First-principles data

GeTiO3 in No. 221 by optB86b-vdW (remark: doubtful) → average electron effective mass 0.63 m₀
Cs2SnBr3I3 in Fmm2 by MS2 (remark: doubtful) → mh* (harmonic average over directions) 0.741 m₀
SnMnCaO4 in No. 74, ε_[100] = +3%, uniaxial by MACE-MPA-0 (machine-learned potential) → total energy per atom referenced to zero strain 4.423 meV per atom, uniaxial stress (tension positive) 3.303 GPa
tetragonal Pb2CsCl5, at 2 GPa by SevenNet-0+D3(BJ) (machine-learned potential) → average volume per atom 27.7 Å3/atom [measured: Pb2CsCl5 (I4/mcm) at ambient pressure: volume 30.19 Å³/atom (223 K, diffraction)]
HfLaNO2 in No. 74 by r2SCAN → ΔEf -3.06 eV/atom
MgZnAl4Te8 in F-43m by PBEsol → elastic stiffness constant C44 32.39 GPa, Voigt-Reuss-Hill Poisson ratio ν_VRH 0.319, polycrystalline longitudinal sound velocity 3.943 km/s, transverse wave speed cT in a polycrystalline solid 2.032 km/s, Debye characteristic temperature from elastic data 223.6 K
ZnMgSSe in No. 156, at 1.5 GPa by HSE06@PBE → calculated direct gap Eg,dir 3.037 eV
BaPbZr2O6 in Amm2 by AM05 (remark: doubtful: it includes the strain energy of another functional's geometry) → ΔEf -2.98 eV/atom
TiZrN2 in No. 166, +1.6% (0001) biaxial strain by PET-MAD-S 1.6 (machine-learned potential) → average volume per atom 11.0 Å3/atom
Ta2SrBa3O9 in No. 164, -3% (0001) biaxial strain by LDA → ε⊥ (normal to the (0001) plane) 4.245 %
ScBN2 in No. 25 by rev-vdW-DF2 → theoretical density 3.178 g/cm3, average nearest-neighbour interatomic distance 1.592 angstrom, a-axis length 4.762 angstrom, b lattice parameter 6.361 angstrom, cell length c 5.781 angstrom, mean bond length between the Sc site and its 3 nearest neighbours 2.111 angstrom
BC2N in No. 25 by PBEsol → a-axis length 2.524 angstrom, b lattice parameter 2.549 angstrom, cell length c 3.625 angstrom, theoretical density 3.478 g/cm3, average nearest-neighbour interatomic distance 1.543 angstrom
HfLi8O6 in No. 148 by PBE0 → calculated bandgap 7.83 eV
Co2Si in Fm-3m, spins alternating (110) planes by PBE (remark: doubtful) → density of states within about 0.4 eV of the Fermi energy 1.288 states/eV per atom
TiHfSr2O6 in No. 123, ε_[100] = -1%, uniaxial by PBEsol → total energy per atom referenced to zero strain 1.128 meV per atom, uniaxial stress (tension positive) -2.661 GPa
Al8MoTi3 in No. 44 by PET-OMat-S (machine-learned potential) → incompressibility 112 GPa
Cu6Ca2P5 in No. 139, +2% (001) biaxial strain by PBE (remark: doubtful) → average of the two in-plane principal stresses (tension taken as positive) 2.935 GPa
SnInAg in No. 8, -2% (010) biaxial strain by RPBE (remark: doubtful) → mean Fermi speed 10.40 10⁵ m/s
WMo4 in I4/mmm by r2SCAN → density of states within about 0.2 eV of the Fermi energy 0.828 states/eV per atom
RuCo2Cu in Cm, +3% biaxial strain in the (100) plane by PBE → mean Fermi speed 2.255 10⁵ m/s, spin polarization around the Fermi energy -36.17 %, highest spin moment of any atom 1.831 Bohr magnetons, total energy per atom referenced to zero strain 25.20 meV per atom
wurtzite BeTe in No. 186, ε_[11-20] = -0.75%, uniaxial by PET-OMat-S (machine-learned potential) → average volume per atom 22.6 Å3/atom
ZrSiO4 in No. 44 by PBE (remark: doubtful) → mh* (harmonic average over directions) 2.857 m₀
Ru2TaTi in No. 225, at 3 GPa by SevenNet-0 (machine-learned potential) → lowest q = 0 optical phonon frequency ν_opt (minus sign if imaginary) 77.42 cm⁻¹
MoSeTe, sheet, +1.5% biaxial strain in its plane by PBE → lowest q = 0 optical phonon frequency ν_opt (minus sign if imaginary) 132.2 cm⁻¹
cubic CsGeI3 in No. 221 by PBEsol → average volume per atom 40.5 Å3/atom [measured: CsGeI3 (R3m): volume 42.79 Å³/atom (293 K, diffraction)]
AlSb, +3% (001) biaxial strain by PET-MAD-S 1.6 (machine-learned potential) → lowest q = 0 optical phonon frequency ν_opt (minus sign if imaginary) 293.9 cm⁻¹
TaInO4 in No. 65, +2% (100) biaxial strain by GW (G0W0@PBE) → calculated bandgap 3.70 eV
Bi2CdSe4, two-dimensional crystal, in the PbBi2Se4 lattice by revPBE+D3 → IP 5.89 eV
Hf2ZrSSe5 in P3m1, +1.5% biaxial strain in the (0001) plane by PBE+D3(BJ) → average volume per atom 24.4 Å3/atom
AlAs, in the AlP lattice by r2SCAN → static dielectric constant κ 9.5 [measured: unstrained AlAs (F-43m): static permittivity 10.06 (300 K, derived from the measured refractive index)]
Al4C2Ge in R3m by rev-vdW-DF2 → density of states within about 0.2 eV of the Fermi energy 0.274 states/eV per atom
MnFe3 in Pmm2, -0.8% biaxial strain in the (010) plane by PBE → average volume per atom 10.3 Å3/atom